KCu6AlAs2 (#166) | r2SCAN | atomic volume 16 A^3/atom
RuO2 (Pbcn) | r2SCAN | atomic volume 10 A^3/atom; vs experiment: RuO2 (P42/mnm): volume = 10.46 Å³/atom (diffraction)
Pb2BeSi2O7 (P42/mnm) | r2SCAN | atomic volume 13 A^3/atom
Cr3SiTe3 (#176) | r2SCAN | atomic volume 24 A^3/atom
NaCa3ZnAsSe3 (#129) | r²SCAN+rVV10 | atomic volume 24 A^3/atom
LiBaAl3N4 (#88) | r²SCAN+rVV10 | atomic volume 12 A^3/atom
Ni21B6Sb2 (#225) | r2SCAN | atomic volume 10 A^3/atom; vs experiment: volume = 10.22 Å³/atom (diffraction)
Cu4Pt5IrTe11I4 (#12) | r²SCAN+rVV10 | atomic volume 26 A^3/atom
Ta2PbB2 (#59) | r2SCAN | atomic volume 16 A^3/atom
Na2Sr2CaSnO6 (#70) | r2SCAN | atomic volume 14 A^3/atom
BiCuO2 (#15) | HSE06 | atomic volume 18 A^3/atom
Cs2ZnTe2 (#132) | r²SCAN+rVV10 | atomic volume 42 A^3/atom
LiCu (#129) | r²SCAN+rVV10 | atomic volume 13 A^3/atom
Li3CuHgZnSnSiS8 (P1) | r2SCAN | atomic volume 21 A^3/atom
Sr3Rh2 (R-3) | r2SCAN | atomic volume 29 A^3/atom
B2AsP (#115) | r²SCAN+rVV10 | atomic volume 13 A^3/atom
Sc7GaN7 (#129) | r2SCAN | atomic volume 12 A^3/atom
Ir3Pd13Sb16 (#164) | r2SCAN | atomic volume 20 A^3/atom
AlTaO4 (Cmmm) | r2SCAN | atomic volume 10 A^3/atom; vs experiment: AlTaO4 (C2/m): volume = 11.73 Å³/atom (diffraction)
Rb2PtI6 (Fm-3m) | vdW-DF-cx | atomic volume 38 A^3/atom; vs experiment: volume = 39.20 Å³/atom (diffraction)
α-BiAsO4 | r²SCAN+rVV10 | atomic volume 13 A^3/atom; vs experiment: volume = 13.35 Å³/atom (diffraction)
ScCu2Ga (#123) | r2SCAN | atomic volume 15 A^3/atom; vs experiment: ScCu2Ga (Fm-3m): volume = 14.59 Å³/atom (diffraction)
CaLaSiPS6 (#146) | r2SCAN | atomic volume 26 A^3/atom
Ra3Mo2O9 (#167) | HSE06 | atomic volume 16 A^3/atom